gas-phase reaction HfCl4 + Si(OH)2(OSiH3)2 → Hf(OSi(OH)(OSiH3)2)Cl3 + HCl, second reactant: a molecular model of a geminal silanol; surface modeled: silica by PW6B95-D3(BJ)//ωB97X-D3(BJ) (remark: not checked against measurements; the new group bends back onto the metal, which a surface may not allow) -> enthalpy of reaction at 298 K -19.2 kJ/mol
P-P bond scission in adsorbed P2 to give 2 P* on Ir(211) by rev-vdW-DF2 -> transition-state P–P bond length for the bond being broken 2.58 Å, magnitude of the TS imaginary frequency with the slab atoms held fixed 93 cm⁻¹, net Bader charge on the adsorbate in the activated complex 0.32 e, zero-point energy correction to the forward activation energy -0.01 eV
greenockite (cadmium sulphide), In atom occupying a Cd lattice site, in the growth that favours it most, with chemical potentials relative to the elements of 0 eV for In and -0.16 eV for Cd by r²SCAN+rVV10 with HSE06 band edges + a hydrogenic model with r²SCAN's band mass (remark: not checked against measurements) -> E_f(q = 0, EF = E_VBM) 0.55 eV
Mg and V co-doped wurtzite AlN (33.3% and 16.7% of cation sites, respectively), stress-free, one quasi-random Al24Mg16V8N48 cell by r²SCAN+rVV10 -> effective coordination number of nitrogen 3.6, average bond distance of N to its bonded neighbors 1.907 Å
t-HfO₂ (001) slab in vacuum (P42/nmc, 2 cation layers), indexed on a 3.6 × 3.6 × 5.2 Å cell, with 2 H2O taken up on each face per 25 Å² cell by PBEsol on r²SCAN+rVV10 geometries (remark: not checked against measurements) -> polymorph energy of the bulk from which the slab was cut, measured from the monoclinic (P21/c) bulk 134.8 meV per cation
gaseous Ir(dmae), name: (2-dimethylaminoethoxo)iridium by ωB97X-D3(BJ) -> zero point energy (ZPE) 3.992 eV
NbCl₃ surface species on a NbSi₂(10-12) slab with silicon termination by r²SCAN+rVV10//rev-vdW-DF2 (remark: the same calculation in rev-vdW-DF2 missed its lab check; the surface itself rearranges) -> ΔE_ads (negative for stable adsorption) -4.39 eV, ΔEf (vs. Nb(s), HCl(g), H₂(g)) -5.02 eV
atomic F on the stepped Mo(321) surface, 1.8 F atoms/nm², most stable site by r²SCAN+rVV10 on rescaled rev-vdW-DF2 geometries (remark: the same calculation in rev-vdW-DF2 missed its lab check on pure metals) -> adsorption energy (F taken from gaseous HF minus ½ H2, negative if exothermic) -2.18 eV
electron-impact ion-pair formation from gas-phase (CH₂SiH₃)₂ giving SiH₃CH₂CH₂SiH₂⁺ and H⁻, parent molecule: 1,4-disilabutane by PBE0-D3(BJ)//ωB97X-D3(BJ) (remark: not checked against measurements) -> thermodynamic threshold (T = 0 K) 9.39 eV
gaseous Se(OEt), name: ethoxoselenium by ωB97X-D3(BJ) -> net atomic charge of selenium in the Hirshfeld scheme 0.06 e, net Hirshfeld charge on the ethoxide ligand -0.06 e, Hirshfeld Nα − Nβ for the Se atom 0.80, integrated Hirshfeld spin density on the ethoxo ligand 0.19
orthorhombic AlY₂Ge₃ in Pnma, r2SCAN structure, axes b < a < c by r²SCAN -> specific Sharvin conductance, (001) plane 0.179 ×10¹⁵ S/m², specific Sharvin conductance, (100) plane 0.375 ×10¹⁵ S/m², specific Sharvin conductance, (010) plane 0.190 ×10¹⁵ S/m², specific Sharvin conductance, (110) plane 0.276 ×10¹⁵ S/m², specific Sharvin conductance, (101) plane 0.358 ×10¹⁵ S/m², specific Sharvin conductance, (011) plane 0.188 ×10¹⁵ S/m²
amorphous phase of In-Ga-Zn-O with 1:2:1 cation stoichiometry, Zn atom (neighbours O at 1.94, 2.01, 2.05 and 2.06 Å; nearest metal Zn at 2.99 Å), defect-free, quenched sample 2 by LAK ΔSCF on r²SCAN geometries (remark: not checked against measurements; a learned potential made the glass) -> EB(Zn 2p) − ⟨EB(Zn 2p, defect-free film)⟩ 0.22 eV
a (110) superlattice of rutile TiO2 and GeO2, 2 and 2 cation planes in turn, stress-free, space group Pmma, the ideal rutile cell's axes a ≤ b by LDA (remark: not checked against measurements) -> lattice parameter along the a axis 4.477 Å, b-axis lattice constant 4.477 Å, lattice parameter c 2.889 Å, V/f.u. 28.95 Å³
tetragonal Ni₅La₂C₃ in P4/mbm by r²SCAN -> unit-cell edge length a 8.267 Å, lattice parameter c 4.032 Å; vs lab value: a = 8.327, c = 4.024 Å (tetragonal P4/mbm, powder X-ray diffraction)
HCl-modified H:Si(100)-(2×1) (3.4 added HCl/nm², originally one H per dimer atom), recoil ejection of SiCl3 from the surface, kick along the outward normal to the group SiCl3 as a whole, which has 1 Si-Si bond to the surface and whose Si lies 1.19 Å below the highest atom, 1.18 nm² cell at 0 K by r²SCAN+rVV10 on r²SCAN geometries (remark: the same calculation in r2SCAN missed its lab check on differences between elements' cohesive energies) -> energy to remove a neutral SiCl₃ fragment to infinity without any relaxation 3.21 eV
the gas-phase dissociative ionization e⁻ + RuMeF3 → RuF3⁺ + CH3 + 2 e⁻ by PBE0-D3(BJ)//ωB97X-D3(BJ) (remark: not checked against measurements; a ground state's spin is unsure) -> thermodynamic threshold (T = 0 K) 12.65 eV
an isolated pair of neutral Ru and Pb atoms, lowest electronic state found, spin-unrestricted by scalar-relativistic CCSD(T) (remark: unlike r2SCAN's) -> twice the total spin projection (2S_z) at 1 Å 0.00, twice the total spin projection (2S_z) at 1.1 Å 0.00, twice the total spin projection (2S_z) at 1.2 Å 0.00
amorphous phase of In-Ga-Zn-O with 4:1:1 cation stoichiometry, Zn atom (neighbours O at 1.87, 1.95, 1.96 and 2.09 Å; nearest metal In at 2.94 Å), defect-free, quenched sample 4 by r²SCAN ΔSCF (remark: not checked against measurements; a learned potential made the glass) -> EB(Zn 2p) − ⟨EB(Zn 2p, defect-free film)⟩ 0.29 eV
neutral Sr atom interacting with a neutral Te atom in vacuum, lowest electronic state found, relative to the separate atoms by scalar-relativistic ωB97M-V (remark: not checked against measurements) -> potential energy of interaction with the atoms 1.3 Å apart 83.03 eV, potential energy of interaction with the atoms 1.4 Å apart 57.93 eV, potential energy of interaction with the atoms 1.5 Å apart 40.32 eV, potential energy of interaction with the atoms 1.6 Å apart 28.25 eV, potential energy of interaction with the atoms 1.8 Å apart 13.62 eV, potential energy of interaction with the atoms 2 Å apart 5.429 eV
interstitial hydrogen in amorphous gallium zinc oxide (Ga:Zn = 2:1), charge -1, with H bonded to Zn at 1.65 Å, Ga at 1.69 Å, and 2.44 Å from the nearest O by r²SCAN (remark: a learned potential made the glass; this method's wavenumbers just missed their lab check) -> highest-frequency H vibrational mode (harmonic) 1598 cm⁻¹, q_Bader(H) -0.43 e
clean Si0.75Ge0.25(001)-2×1, band of the wag of SiH2 bonded to two Si (mixed with the twist of SiH2 bonded to two Si; one mode per cell) at the reacting site after the step Si2H6(g) → Si2H5* + H* (at the two atoms of one dimer (bare Si and bare Si)), 2.4 nm² cell by r²SCAN+rVV10 (remark: the product may have lower forms) -> band composition (share of the assigned motion) 51 %
(101) surface of α-cristobalite SiO₂ with a single-silanol density of 4.9 nm⁻², surface O atom (bonded to Si, and to Hf of the adsorbate; 0.4 Å below the adsorbate-free surface's top heavy atom) beside the adsorbed product of the step O-Hf(NEt2)3* → O-Hf(NEt2)(NEtCHMe)* + HNEt2 (earlier: Hf(NEt2)4 binds at O-H and loses NEt2 as HNEt2), coverage 0.61 per nm² by r²SCAN on r²SCAN+rVV10 geometries (remark: the product may have lower forms) -> ground-state Bader charge of O -1.50 e, QTAIM charge of O in the presence of the core hole, including the hole's charge -0.85 e
La-doped, O-deficient anatase TiO₂ (2 La_Ti + 1 V_O in 12 f.u.), lowest arrangement found, stress-free, space group P1 by PBEsol (remark: not checked against measurements; the anatase cell is partly reconstructed) -> lowest Γ-point optical phonon frequency (35-atom cell, no LO-TO splitting) 56 cm⁻¹, highest zone-centre optical phonon frequency in the 35-atom cell without LO-TO splitting 864 cm⁻¹
monoclinic ZrO2 in P21/c, interstitial N, charge -2, spin 1/2, about C1 symmetry, nucleus: Zr with 7 O at 2.10 to 2.44 Å and 1 N at 2.17 Å, 2.17 Å from the atom with the most spin by HSE06 (remark: this charge is never the stable one) -> ⁹¹Zr quadrupole coupling constant CQ 26.5 MHz, η 0.70, ∫(ρ↑ − ρ↓) dV over the atom's Voronoi cell 0.006 electrons, l = 0 projected spin population in the atom's PAW sphere -0.001 electrons, Nd↑ − Nd↓ in the atom's PAW sphere 0.001 electrons, f-electron spin density integrated over the atomic PAW sphere 0.001 electrons
gas-phase dissociative electron attachment e⁻ + SiMe3(NEtMe) → SiMe2(NEtMe)⁻ + CH3 by PBE0-D3(BJ)//ωB97X-D3(BJ) (remark: not checked against measurements) -> thermodynamic threshold (T = 0 K) 2.98 eV
(100) face of Si₀.₅Ge₀.₅, 2×1 reconstructed and covered with one hydrogen per dimer atom, after gaining 4.9 HCl units per square nanometer, recoil ejection of Cl from the surface, kick along the outward normal to the Cl atom, which has 1 Cl-Si bond to the surface and is outermost, 1.22 nm² cell at 0 K by r²SCAN molecular dynamics (remark: not checked against measurements; from the kinematics of one elastic head-on hit from behind, so not a sputtering threshold) -> minimum He projectile energy E_min for the threshold recoil 11.3 eV, minimum Ne projectile energy E_min for the threshold recoil 4.46 eV, minimum Ar projectile energy E_min for the threshold recoil 4.14 eV, minimum Kr projectile energy E_min for the threshold recoil 4.93 eV, minimum Xe projectile energy E_min for the threshold recoil 6.15 eV, critical electron-beam energy for recoil ejection 62.7 keV
wurtzite AlN with Zn on 6.25% of the cation sites and compensating vacancies on 2.08% of the N sites, stress-free, one quasi-random Al45Zn3N47 cell by r²SCAN+rVV10 -> volumetric mass density 3.397 g/cm3, effective polar phonon frequency normal to the c axis 659 cm⁻¹, effective polar phonon frequency (∥ c) 597 cm⁻¹
cubic boron arsenide in F-43m, C atom occupying a B lattice site, charge +1, no free-carrier scattering, 1e20 defects/cm³ by PBEsol (partly with r²SCAN force constants) + T-matrix and Boltzmann transport (remark: the same calculation in r2SCAN missed its lab check on dopants that give free carriers) -> avg. phonon-defect scattering rate (ΔM only, f = 1.5 THz) 6.4e-05 ns⁻¹, avg. phonon-defect scattering rate (ΔM only, f = 2 THz) 0.00021 ns⁻¹, avg. phonon-defect scattering rate (ΔM only, f = 3 THz) 0.0013 ns⁻¹, avg. phonon-defect scattering rate (ΔM only, f = 4 THz) 0.0067 ns⁻¹, avg. phonon-defect scattering rate (ΔM only, f = 6 THz) 0.013 ns⁻¹, avg. phonon-defect scattering rate (ΔM only, f = 8 THz) 0.0025 ns⁻¹
single Zr atom on freestanding 1H-NbS₂ monolayer with one S vacancy in the top S layer, where it lands from above, in a periodic sheet of 47 atoms by rev-vdW-DF2 -> work function on the side with the atom 5.41 eV
the gas-phase dissociation WF6(SMe2) → WF6 + Me2S by B2GP-PLYP-D3(BJ)//ωB97X-D3(BJ) (remark: not checked against measurements) -> bond dissociation energy at 0 K 0.19 eV
the gas-phase reaction ZnMe(NC4H8) → ZnMe + NC4H8, NC4H8: pyrrolidino by r²SCAN-D4//PBE0-D3(BJ) (remark: not checked against measurements) -> bond dissociation enthalpy at 298 K 260.9 kJ/mol
splitting of SiHCH₃* into CH₃* + SiH* on the mixed cobalt/silicon-terminated CoSi(100) surface by r²SCAN+rVV10//rev-vdW-DF2 (remark: not checked against measurements; the slab's lower magnetic state isn't used) -> ΔE_rxn (species adsorbed separately) 0.65 eV